Calculated properties

Q: What does PET-OMAD-S (machine-learned potential) give for tetragonal BaMgAg (I4/mmm)?
A: The lowest zone-center optical phonon frequency (negative if imaginary) is 54.77 1/cm.

Q: What does DFT-HSE06 give for the (101) surface of HfCoGe2 (P4/nmm) (10.4 Å film)?
A: The D(E) averaged from about 0.2 eV below to about 0.2 eV above E<sub>F</sub> is 0.371 states/eV per atom.

Task: estimate the r²SCAN+rVV10 result for a neutral O vacancy (5-fold site) in C2BiO3 (C2/m) (36-atom cell).
Answer: calculated widest gap in the density of states around E<sub>F</sub> 1.581 eV and calculated energy separation between the highest filled and lowest empty states 1.581 eV

Task: estimate the DFT-r2SCAN result for the (101) surface of Hf2IrCo2 (P4/mbm) (9.1 Å film).
Answer: γ<sub>surf</sub> 2.28 J m⁻²

Task: estimate the DFT-r2SCAN result for the (001) surface of orthorhombic La<sub>3</sub>PAs<sub>2</sub> (Immm) (d<sub>slab</sub> = 6.4 Å).
Answer: vacuum work function 3.47 eV

Task: estimate the DFT-PBEsol result for a neutral Ge vacancy (next to 2 Ge and 2 Sn) in Sn4SiGe3 (Pmm2) (32-atom cell, from the pure elements).
Answer: energy of formation 0.66 eV

Task: estimate the DFT-r2SCAN result for monoclinic ordered In<sub>2.5</sub>Ga<sub>0.5</sub>N<sub>2</sub>As (Cm).
Answer: a 19.54 angstrom, cell parameter along the b axis 3.709 angstrom and lattice constant c 6.124 angstrom

Q: What does PET-MAD-S 1.6 (machine-learned potential) give for monoclinic Ba<sub>2</sub>CP<sub>2</sub>Br<sub>2</sub> (C2/m)?
A: The isotropic shear modulus μ (Hill approximation) is 9.10 GPa, the polycrystalline Young's modulus (Hill) is 24.44 GPa, the frequency of the highest optical mode at Γ in the computed cell is 1316 1/cm, the Poisson's ratio (Hill) is 0.342, the polycrystalline P-wave velocity is 3.256 km s⁻¹ and the transverse wave speed c<sub>T</sub> in a polycrystalline solid is 1.594 km s⁻¹.

Task: estimate the optB88-vdW result for the (001) surface of orthorhombic BaAg<sub>2</sub>HfSe<sub>4</sub> (I222) (d<sub>slab</sub> = 12.7 Å).
Answer: IP 5.30 eV

Task: estimate the DFT-r2SCAN result for Co_Ni^× in CoCuNiS4 (Imma, No. 74) (28-atom host supercell).
Answer: D(E) averaged from about 0.4 eV below to about 0.4 eV above E<sub>F</sub> 0.361 states/eV per atom

Task: estimate the DFT-HSE06 result for the neutral zirconium vacancy (V<sub>Zr</sub>) in tetragonal Mg<sub>2</sub>Hf<sub>2</sub>Zr (I4/mmm) (25 atoms per supercell).
Answer: D(E) averaged from about 0.4 eV below to about 0.4 eV above E<sub>F</sub> 0.670 states/eV per atom

Task: estimate the DD-RSH-CAM result for a gallium atom occupying a nitrogen lattice site (Ga<sub>N</sub>) in cubic copper(I) tetracyanoborate (P-43m) (substituted fraction x = 1/16).
Answer: calculated widest gap in the density of states around E<sub>F</sub> 4.565 eV, calculated energy separation between the highest filled and lowest empty states 4.565 eV, M<sub>tot</sub> per cell 2 μB and maximum atom-resolved spin moment 0.794 μB

Task: estimate the DFT-HSE06 result for orthorhombic ordered In<sub>0.2</sub>Al<sub>0.8</sub>P<sub>0.4</sub>As<sub>0.6</sub> (Imm2).
Answer: cell volume per atom 22.9 Å³/atom

Task: estimate the DFT-HSE06 result for tetragonal LaRuIrB<sub>2</sub> (I-4m2).
Answer: calculated energy gap 0.00 eV

Q: What does DFT-r2SCAN give for a nitrogen atom occupying a sulfur lattice site (N<sub>S</sub>) (site 2 of 3) in a sheet of HfPt<sub>2</sub>S<sub>3</sub>Se<sub>3</sub> (substituted fraction x = 1/9) (remark: doubtful)?
A: The maximum atom-resolved spin moment is 0.712 μB.

Q: What does DFT-PBEsol give for neutral boron at an interstitial site (B<sub>i</sub>) in tetragonal Sc<sub>2</sub>HfIr<sub>9</sub> (P4/mmm) (24-atom host supercell, chemical potentials taken from the elemental phases)?
A: The energy of formation is -1.54 eV.

Q: What does DFT-PBEsol give for RuRhCo (I4mm)?
A: The bulk modulus is 282 GPa.

Task: estimate the SevenNet-l3i5 (machine-learned potential) result for the neutral silver vacancy (V<sub>Ag</sub>) in rhombohedral Na<sub>2</sub>AgSbBr<sub>6</sub> (R3) (40-atom host supercell, chemical potentials taken from the elemental phases).
Answer: energy of formation 0.20 eV

Q: What does HISS give for monoclinic V<sub>2</sub>Pd<sub>3</sub> (P2<sub>1</sub>/m)?
A: The calculated energy gap is 0.00 eV.

Q: What does DFT (LDA) give for an indium atom occupying a gold lattice site (In<sub>Au</sub>) in tetragonal BaAuZn<sub>2</sub>Ge (I4mm) (substituted fraction x = 1/5)?
A: The D(E) averaged from about 0.4 eV below to about 0.4 eV above E<sub>F</sub> is 0.371 states/eV per atom.

Q: What does DFT-r2SCAN give for a film, in (001) orientation, of Sr<sub>2</sub>Sn (≈10 Å thick, Sr → Ca substitution at the outermost Sr sites)?
A: The IP is 2.89 eV.

Task: estimate the DFT-r2SCAN result for the (110) surface of cubic VMn<sub>2</sub>Co (Fm-3m) (d<sub>slab</sub> = 4.0 Å) (remark: doubtful: two programs disagree under PBEsol).
Answer: D(E) averaged from about 0.2 eV below to about 0.2 eV above E<sub>F</sub> 0.524 states/eV per atom

Task: estimate the MACE-MPA-0 (machine-learned potential) result for a neutral Co-on-Rh antisite (site 2 of 2) in Rh2CoAl4 (P4/mmm) (28-atom cell, from the pure elements).
Answer: energy of formation 1.04 eV

Task: estimate the rVV10 result for Sn3O4 (P21/c).
Answer: calculated widest gap in the density of states around E<sub>F</sub> 2.065 eV and calculated energy separation between the highest filled and lowest empty states 2.065 eV
As measured, Sn3O4 (P21/c) has a band gap of 2.46 eV (powder, nanostructure, UV-vis diffuse reflectance).